compound & space group & functional & formation energy [eV per atom] & lab value \\
\hline
Zn4S3Se & Pmn21 & PBEsol & -0.8 & - \\
BaInZn$_{3}$ & I4mm & r²SCAN+SOC & -0.3 & - \\
GaIn3PAs3 & Cm & HSE06 & -0.4 & - \\
BiIS & C2/m & r²SCAN+D3(BJ) & -0.6 & BiIS (Pnma): formation enthalpy = -121.7 kJ/mol (powder, 298 K, EMF of concentration cells) \\